DFT results

SiN2 (Pa-3), +1% strain applied along the [111] axis by r2SCAN => cell length a 4.453 Å, crystal density 4.221 g/cc, average nearest-neighbor distance ⟨d_NN⟩ 1.615 Å, shortest N nearest-neighbour distance 1.474 Å, longest N bond length in the first coordination shell 1.478 Å, mean lateral strain ε_lat -0.075 %; vs observed: unstrained SiN2 (Pa-3): a = 4.437 Å
CsK2Cu3As2 (R-3m), at 8 GPa by r2SCAN => calculated electronic band gap 0.71 eV
HfMoTi2N4 (Pmmm) by r2SCAN => DOS within ~0.2 eV of E_F 0.432 states/eV per atom
Al2PAs (P2_1/m) by PET-OMAD-S (machine-learned potential) => ΔH_f -0.23 eV/atom